Calculated properties

formula & symmetry & system & method & remark & result & measured \\
\hline
TiCuAl$_2$ & P1 & - & rev-vdW-DF2 & - & density of states within about 0.4 eV of the Fermi level 0.645 states/eV per atom & - \\
Ca$_2$Cu$_3$Ga$_2$ & C2/m & - & HSE06 & - & density of states within about 0.4 eV of the Fermi level 0.339 states/eV per atom & - \\
In$_5$Sn$_3$ & P4/mmm & Si on the In site (Si$_\text{In}$) (site 1 of 3), on 1 of 20 sublattice sites & PBEsol & - & density of states within about 0.4 eV of the Fermi level 0.478 states/eV per atom & - \\
CdTiAlGa & Pmm2 & - & PBEsol & - & density of states within about 0.4 eV of the Fermi level 0.381 states/eV per atom & - \\
Nb$_5$TiC$_6$ & C2/m & neutral vacancy on the C sublattice (V$_\text{C}$) (site 2 of 2), periodic cell with 36 atoms & HSE06 & - & density of states within about 0.4 eV of the Fermi level 0.272 states/eV per atom & - \\
Sc5SiS5 & C2/m & neutral Sc vacancy (site 3 of 3), 44-atom cell & LDA & - & density of states within about 0.4 eV of the Fermi level 0.180 states/eV per atom & - \\
La$_2$MnRh$_4$Ge$_3$ & P$\bar{4}$m2 & neutral C in an interstitial position (C$_\text{i}$), periodic cell with 30 atoms & r²SCAN & not the ground state & density of states within about 0.4 eV of the Fermi level 0.554 states/eV per atom; spin polarisation near the Fermi level 0.30 %; net spin moment of the cell 10.23 μB; largest spin moment on one atom 3.929 μB & - \\
Ti4Pt3 & R-3 & - & r²SCAN & - & density of states within about 0.4 eV of the Fermi level 0.952 states/eV per atom & - \\
RuNiCu4 & P4/mmm & - & mBEEF & - & density of states within about 0.4 eV of the Fermi level 0.734 states/eV per atom & - \\
Sr$_2$ZrAlO$_6$ & I4/mmm & - & vdW-DF-cx & - & density of states within about 0.4 eV of the Fermi level 0.473 states/eV per atom & - \\
TaMo$_2$Se$_6$ & Cm & - & rev-vdW-DF2 & - & density of states within about 0.4 eV of the Fermi level 0.386 states/eV per atom & - \\
Mn$_3$SnC & Cmcm & - & PBEsol & - & density of states within about 0.4 eV of the Fermi level 0.733 states/eV per atom; spin polarisation near the Fermi level -24.01 %; shear modulus (Hill average) 64.39 GPa; Young's modulus (Hill average) 170.6 GPa; highest zone-centre vibration of the computed cell 673.2 cm⁻¹; largest spin moment on one atom 2.568 μB & Mn3SnC (cubic antiperovskite, Pm-3m): ordered moment 2.4 μB (powder, for Mn, neutron diffraction) \\
Sc$_2$HfIr$_9$ & P4/mmm & neutral O in an interstitial position (O$_\text{i}$), periodic cell with 24 atoms & GAM & - & density of states within about 0.4 eV of the Fermi level 0.784 states/eV per atom & - \\
Ti$_2$WNi & Fm$\bar{3}$m & neutral vacancy on the Ti sublattice (V$_\text{Ti}$), periodic cell with 32 atoms & r²SCAN & - & density of states within about 0.4 eV of the Fermi level 0.801 states/eV per atom & - \\
Cu$_2$ZnAlSe$_4$ & I$\bar{4}$2m & - & HSE06 & - & density of states within about 0.4 eV of the Fermi level 0.415 states/eV per atom & - \\
Y$_2$RuPt$_3$Ga$_4$ & P$\bar{4}$m2 & neutral interstitial Y (Y$_\text{i}$), periodic cell with 30 atoms & r²SCAN & - & density of states within about 0.4 eV of the Fermi level 0.410 states/eV per atom & - \\